Calculated properties

With r²SCAN+rVV10, we obtain for La3SiCl3 [I4132, no. 214] an atomic volume of 30.0 Å3/atom.
Calculations on Nb3S4 [P63/m, no. 176] with DFT (r2SCAN) yield an atomic volume of 19.5 Å3/atom.
With DFT (r2SCAN), we obtain for BaLa2Ta2N6 [I4/mmm] an atomic volume of 16.1 Å3/atom.
Calculations on AgZrSc2 [P4/mmm, no. 123] with DFT (r2SCAN) yield an atomic volume of 21.9 Å3/atom.
Calculations on Ga3Ni2Ge [R3m, no. 160] with DFT (r2SCAN) yield an atomic volume of 14.8 Å3/atom.
Calculations on Tl3BSe3 [P21/m, no. 11] with r²SCANh yield an atomic volume of 28.7 Å3/atom. Experiment gives Tl3BSe3 (P21/m) a volume of 27.18 Å³/atom (diffraction).
Calculations on orthorhombic CaVO3 [Pnma] with r²SCAN+U yield an atomic volume of 10.8 Å3/atom.
With r²SCAN+U, we obtain for Cr7P6O24 [P-1, no. 2] an atomic volume of 10.9 Å3/atom.